First-principles data

crystal & symmetry & case & theory & remark & result & experiment \\
\hline
SnGe4Se2Te3 & Cm & (010) surface, 8.2 Å film & GGA-PBEsol & - & surface energy 0.32 J/m² & - \\
KAuS(100) slab & Cmcm, orthorhombic & film thickness 12.5 Å & r2SCAN+D4 & - & electron affinity 2.17 eV & - \\
In(001) slab & Im-3m, cubic & film thickness 7.4 Å & LDA+SOC & doubtful & work function 4.31 eV & In (I4/mmm): work function 4.12 eV \\
In$_5$AlN$_6$ & P3m1, trigonal & $\mathrm{Si_{N}}$ (site 1 of 6), substitution level 1/18 & r2SCAN meta-GGA & - & lattice constant a 3.497 Å; lattice constant c 17.30 Å; mean distance from the doped site to its 4 nearest neighbours 2.475 Å; change in volume per atom 3.511 % & - \\